First-principles data

WC gives Mg2HgZnO4 (space group P4mm) (remark: doubtful: it includes the strain energy of another functional's geometry) a formation energy of -1.92 eV per atom. GGA-PBE gives CaCo2Ge2 (space group I4/mmm) a mean atomic volume of 16.3 Å³ per atom. GGA-PBE predicts that WP2 (space group C2/m) (-1% biaxial strain in the (001) plane) has a DOS near E_F (about ±0.2 eV) of 0.276 states/eV per atom, a total energy per atom referenced to zero strain of 3.387 meV atom⁻¹ and a mean biaxial stress (tension positive) of -3.680 GPa. r²SCAN predicts that Ta3Si5 (space group Pmmm) has a volumetric mass density of 9.306 g/cc, a mean nearest-neighbour distance of 2.550 angstrom, an a of 3.512 angstrom, a unit-cell parameter b of 3.534 angstrom, a cell parameter along the c axis of 9.822 angstrom and a Si-site bond distance averaged over the first neighbor shell of 2.921 angstrom. PBE0@PBE predicts that ordered Si0.625Ge0.375 (space group P-43m) (+2.4% (111) biaxial strain) (remark: doubtful: the k-points may have missed a band edge, or a crossing of bands) has a computed bandgap of 1.51 eV. In experiments on unstrained Fe (Im-3m), the volume is 11.78 Å³/atom (diffraction). EAM (force field) gives ferrite (iron) (+1% (001) biaxial strain) a mean atomic volume of 11.9 Å³ per atom. MACE-MPA-0+D3(BJ) (machine-learned potential) predicts that SbAsP2 (space group P1) has a lowest zone-center optical phonon frequency (negative if imaginary) of 78.34 cm^-1. As measured, NiSi2 (Fm-3m) has a volume of 13.17 Å³/atom (diffraction). r²SCAN predicts that nickel disilicide (space group I4/mmm) has a mean atomic volume of 12.5 Å³ per atom. PBE+U predicts that Y2CrMnO6 (space group P21/c) has a mean atomic volume of 11.5 Å³ per atom. HSE gives AlB5N6 (space group P-6m2) a computed direct band gap of 4.039 eV. GGA-PBE gives Ag4CuInSn2 (space group Pm) (-1% biaxial strain in the (010) plane) (remark: doubtful) a total energy per atom referenced to zero strain of 0.951 meV atom⁻¹. r²SCAN gives C54 TiGe2 (space group Fddd) (+5.4% shear strain between [010] and [001]) a DOS near E_F (about ±0.2 eV) of 0.330 states/eV per atom.